Computed values

As measured, Ti (P63/mmc) has a volume of 17.64 Å³/atom (diffraction). GFN1-xTB (tight binding) predicts that alpha-Ti (P63/mmc) has a volume per atom of 18.3 A^3/atom. PET-MAD-S 1.6 (machine-learned potential) gives AgCuAl2 (R3m) (-2% (11-20) biaxial strain) a volume per atom of 14.8 A^3/atom. PBE+U gives AgCoAsO4 (P21/c) a volume per atom of 15.8 A^3/atom. In experiments on AgTaO3 (R3c), the volume is 12.10 Å³/atom (diffraction). r²SCAN predicts that AgTaO3 (R-3c) has a volume per atom of 12.1 A^3/atom. TPSS predicts that InGaN2 (P4/mmm) (at 20 GPa) has a volume per atom of 10.5 A^3/atom. PET-MAD-S 1.6 (machine-learned potential) predicts that Cu2Te (F-43m) has a volume per atom of 18.2 A^3/atom. PET-OMAD-S (machine-learned potential) gives ordered Cd0.2Zn0.8Se (I-4m2) (-2% (100) biaxial strain) a volume per atom of 22.9 A^3/atom. As measured, YbMg2Bi2 (P-3m1) has a volume of 29.57 Å³/atom (173 K, diffraction). PBE gives YbMg2Bi2 (P-3m1) a volume per atom of 30.1 A^3/atom. PET-OMat-S (machine-learned potential) predicts that NiRhAl2 (P4/mmm) (under an applied pressure of 12 GPa) has a volume per atom of 12.1 A^3/atom. When ScRu (Pm-3m) is measured, the volume is 16.43 Å³/atom (diffraction). WC predicts that CsCl-type ScRu has a volume per atom of 15.9 A^3/atom. MACE-MPA-0 (machine-learned potential) predicts that ordered Ba0.5Sr0.5RuO3 (P4/mmm) has a volume per atom of 13.0 A^3/atom. Experiment gives unstrained SrPb3 (P4/mmm) a volume of 30.84 Å³/atom (diffraction). r²SCAN predicts that SrPb3 (Pm-3m) (-1% (001) biaxial strain) has a volume per atom of 31.1 A^3/atom. PBE+D3(BJ) predicts that MoReS3Se (P3m1) (+3% biaxial strain in the (0001) plane) has a volume per atom of 18.1 A^3/atom. MACE-MPA-0 (machine-learned potential) gives ordered AgTa0.5Nb0.5O3 (R3) (+4.5% (0001) biaxial strain) a volume per atom of 13.4 A^3/atom. Stillinger-Weber (force field) gives Zn4SeTe3 (R3m) (+0.75% uniaxial strain along [0001]) a volume per atom of 27.0 A^3/atom. revPBE predicts that GaBAs2 (P-4m2) has a volume per atom of 18.9 A^3/atom.